Calculated properties

Within HISS+SOC, InGa5B2P8 (R3m) (on the lattice of InGa5B2As8) is found to have a calculated band gap of 1.04 eV.
Within HSE06, zinc blende GaSb is found to have a calculated smallest direct gap of 0.681 eV. In the lab, it shows a band gap of 0.72 eV (cubic, 300 K).
Within HSE06, tetragonal lanthanum cobalt germanide (LaCo2Ge2) (I4/mmm, no. 139) is found to have a volume of 16.8 Å³ per atom.
Within r²SCAN, rhombohedral iridium nickel silicide (Ir4NiSi2) (R-3m, no. 166) (+4.5% biaxial strain parallel to (0001), zero out-of-plane strain) is found to have a mean distance to the nearest neighbour of 2.462 Å, a shortest distance from Ni to its first shell of neighbours of 2.485 Å and a longest distance from Ni to its first shell of neighbours of 2.566 Å.
Within rVV10, orthorhombic CaO4Br2 (Ccce, no. 68) is found to have a formation energy of -1.03 eV per atom.
Within HSE06, orthorhombic scandium zirconium oxide (Sc2ZrO) (Cmmm, no. 65) is found to have a formation energy of -1.52 eV per atom.
Within RPA@r²SCAN, hexagonal niobium sulfide (NbS) (P-6m2, no. 187) is found to have a formation energy of -1.12 eV per atom.
Within SevenNet-l3i5+D3(BJ) (machine-learned potential), trigonal TeP2O6F2 (P-3, no. 147) is found to have a volume of 14.4 Å³ per atom.
tetragonal potassium copper chloride (KCuCl2) (I-42d, no. 122) (biaxial ε∥ = -0.75%, (001) plane) was studied in HSE06, where its calculated band gap equals 3.09 eV.
Within PET-OMat-S (machine-learned potential), FeSn2 (I4/mcm) (remark: not the ground state) is found to have a volume of 19.2 Å³ per atom. In experiments on FeSn2 (I4/mcm), the volume is 18.92 Å³/atom (295 K, diffraction).
tetragonal ordered CdS0.4Te0.6 (I-4m2, no. 119) was studied in WC, where its volume equals 29.6 Å³ per atom.
monoclinic AlB3P3As (Pm, no. 6) was studied in GFN1-xTB (tight binding), where its mean electron effective mass equals 0.12 electron masses.
V3Mo (P4/mmm) was studied in r²SCAN, where its resistivity times mean free path, ρλ (in the basal plane) equals 4.646 10⁻¹⁶ Ω m² and its resistivity times mean free path, ρλ (along c) equals 4.077 10⁻¹⁶ Ω m².
monoclinic Te2SeSO8 (Cm, no. 8) (biaxial ε∥ = +2%, (010) plane) was studied in r²SCAN, where its calculated smallest direct gap equals 3.597 eV.
hexagonal La2Pd2GeAs (P-6m2, no. 187) (at 2 GPa) was studied in r²SCAN, where its lattice constant a equals 4.349 Å, its lattice constant c equals 8.191 Å, its density equals 7.898 g/cm³, its mean distance to the nearest neighbour equals 2.750 Å, its shortest distance from La to its first shell of neighbours equals 3.229 Å and its longest distance from La to its first shell of neighbours equals 3.251 Å.
MoCuNi2 (Pmm2) was studied in MACE-MPA-0 (machine-learned potential), where its bulk modulus equals 189 GPa.